r²SCAN predicts that ZnCdMg2S4 [No. 6] has a mh* (harmonic average over directions) of 0.612 m_0.

WC predicts that Mg3SSeTe [No. 156] (2 GPa) has a mh* (harmonic average over directions) of 0.453 m_0.

rev-vdW-DF2 predicts that Ga3In3S2Se4 [No. 8] has a mh* (harmonic average over directions) of 0.196 m_0.

GLLB-SC gives HgCd2MgTe4 [No. 8] a mh* (harmonic average over directions) of 0.232 m_0.

GGA-PBE gives an ultrathin sheet of Ge2TeSe (uniaxial strain of -1% parallel to the shortest primitive vector) a mh* (harmonic average over directions) of 0.213 m_0, a ΔE vs. the undeformed cell of 0.503 meV/atom and an in-plane uniaxial stress (+ tensile, − compressive) of -0.339 N/m.

DFT-LDA gives GeBr4 [P-43m] (+4.5% biaxial strain in the (001) plane, other dimensions held) (remark: doubtful) a mh* (harmonic average over directions) of 2.216 m_0.

r2SCAN+D3(BJ) gives Cd4Se2STe [No. 25] (uniaxial strain ε = +1.5% along [100]) a mh* (harmonic average over directions) of 0.259 m_0.

GGA-PBE gives orthorhombic cesium lead bromide a mh* (harmonic average over directions) of 1.587 m_0. As measured, CsPbBr3 (Pnma) has a hole mass of 0.26 m_e (angle-resolved photoelectron spectroscopy).

PBE+D3(BJ) gives β-quartz silica (remark: doubtful) a mh* (harmonic average over directions) of 2.968 m_0.

GGA-PBE gives an ultrathin sheet of MgCdBr4 a mh* (harmonic average over directions) of 0.932 m_0.

GGA-PBEsol gives Al2GaYN4 [No. 12] a mh* (harmonic average over directions) of 0.445 m_0.

optB88-vdW gives rock-salt sodium bromide a mh* (harmonic average over directions) of 1.003 m_0, a Hill shear modulus of 13.04 GPa, a VRH Young's modulus of 32.82 GPa, a second-order elastic constant C11 of 48.62 GPa and a second-order elastic constant C12 of 9.57 GPa. Experiment gives NaBr (Fm-3m) a shear modulus of 11.6 GPa, a Young's modulus of 28 GPa (cubic, 293 K, polycrystal average from single-crystal data), a C11 of 39.7 GPa (cubic, single crystal, 300 K) and a C12 of 10.01 GPa (cubic, single crystal, 300 K).

GGA-PBE predicts that Pt3Cs2S2Se2 [No. 42] ((001)-plane biaxial strain: +2%) has a mh* (harmonic average over directions) of 1.292 m_0, a ΔE vs. the undeformed cell of 5.794 meV/atom and an avg. in-plane stress (+ = tension) of 1.512 GPa.

GGA-PBEsol predicts that Hg3Mg2Te5 [No. 44] has a mh* (harmonic average over directions) of 0.101 m_0.

r2SCAN+rVV10 gives galena (PbS) [Fm-3m] a mh* (harmonic average over directions) of 0.138 m_0 and an ω_max(Γ) of the simulation cell of 215.6 cm-1. Measurements on it find a hole mass of 0.1 m_e.

GGA-PBE gives Zn6HgCdS8 [No. 156] (+4.5% [11-20]/[1-100] shear strain) a mh* (harmonic average over directions) of 0.479 m_0.

DFT-LDA predicts that TiSi4C5 [No. 160] (2 GPa) has a mh* (harmonic average over directions) of 0.761 m_0.

PBEsol+D3 predicts that Zn3Cd2MgO6 [No. 21] ((010)-plane biaxial strain: +0.5%) has a mh* (harmonic average over directions) of 0.374 m_0.

PW91 predicts that SnTiPbSrO6 [No. 47] (remark: doubtful) has a mh* (harmonic average over directions) of 0.612 m_0.

GGA-PBEsol predicts that AlScGaInO6 [No. 8] ((001)-plane biaxial strain: +2.4%) (remark: doubtful) has a mh* (harmonic average over directions) of 2.584 m_0.

DFT-LDA gives sodium lanthanum titanate [No. 25] (5 GPa) (remark: doubtful) a mh* (harmonic average over directions) of 1.185 m_0.

r²SCAN gives K2PdC2 [P-3m1] (remark: doubtful) a mh* (harmonic average over directions) of 0.754 m_0.

GGA-PBEsol predicts that Pb2LuNbO6 [Fm-3m] (remark: doubtful) has a mh* (harmonic average over directions) of 1.058 m_0.

PBEsol+U gives Ti2CaBaO6 [No. 99] (remark: doubtful) a mh* (harmonic average over directions) of 1.528 m_0.